DFT results

double perovskite Sr2LuNbO6 by r²SCAN -> magnetic moment 0.00 Bohr magnetons per atom
BiCrS3 (Cmcm) by PBE -> magnetic moment 0.00 Bohr magnetons per atom
La2Ta2N5F (Cm) by r2SCANh -> calculated band-gap energy 1.61 eV
Cr2OsO6 (P4_2/mnm) by r2SCAN+U -> magnetic moment 0.00 Bohr magnetons per atom
NiTcO3 (P-31c) by r2SCAN+U -> calculated band-gap energy 1.80 eV
NaTl3V2O6F2 (P-3m1) by HSE06 -> calculated minimum direct band gap 4.31 eV
LaPtGe (P-6m2) by r²SCAN -> density ρ 9.78 g cm⁻³, energy above the lowest-energy combination of other phases 29 meV atom⁻¹, cohesion energy 5.67 eV/atom, DOS(EF) 0.74 per eV per atom
FeCl3 (C2/c) by r2SCAN+U+rVV10 -> ΔHf -0.99 eV/atom; vs lab value: FeCl3 (R-3): formation enthalpy = -96.4 kcal/mol (291 K)
SrYbHf2O6 (R3) by r2SCAN+rVV10 -> atomic volume 13.3 A^3/atom
NaCaBiO3 (P3_1) by r2SCAN+rVV10 -> atomic volume 14.4 A^3/atom
Ga2AlS3Cl3 (P1) by PBE -> density ρ 2.36 g cm⁻³, energy above the lowest-energy combination of other phases 22 meV atom⁻¹, cohesion energy 3.50 eV/atom
SbSe7I (P-1) by r2SCAN+D4 -> density ρ 4.73 g cm⁻³, energy above the lowest-energy combination of other phases 63 meV atom⁻¹
Be2CrO4H (P-3m1) by r2SCAN+rVV10 -> density ρ 3.73 g cm⁻³, energy above the lowest-energy combination of other phases 42 meV atom⁻¹, cohesion energy 5.62 eV/atom
Na2ThS3 (C2/m) by r²SCAN -> high-frequency dielectric constant ε∞ (r2SCAN) 4.54
KRuO3 (R-3m) by HSE06 -> calculated minimum direct band gap 2.36 eV
Na4WO5 (C2/c) by PBE -> density ρ 4.45 g cm⁻³, energy above the lowest-energy combination of other phases 12 meV atom⁻¹, cohesion energy 4.80 eV/atom
MgCdFe4O8 (F-43m) by r2SCAN+U -> calculated band-gap energy 1.97 eV
Tl2Cu2SnSe4 (Fmm2) by r2SCAN+rVV10 (remark: the crystal is unstable) -> reaction energy for release of solid selenium 0.43 eV per Se atom
CaCdSi2O6 (C2/c) by r²SCAN -> density ρ 4.15 g cm⁻³, cohesion energy 5.75 eV/atom
Mn3Co6Sn2Te (Immm) by r²SCAN -> density ρ 9.20 g cm⁻³, cohesion energy 4.01 eV/atom, DOS(EF) 0.216 per eV per atom
Na2AuSb (Cmcm) by r²SCAN -> atomic volume 25.7 A^3/atom; vs lab value: volume = 25.62 Å³/atom (diffraction)
Cd2SnSe4 (P222_1) by HSE06 -> calculated band-gap energy 1.73 eV
CoSbO4 (I4_1md) by r2SCAN+U -> density ρ 6.27 g cm⁻³
NiMnO(AsO4) (C2/c) by PBE+U -> density ρ 4.60 g cm⁻³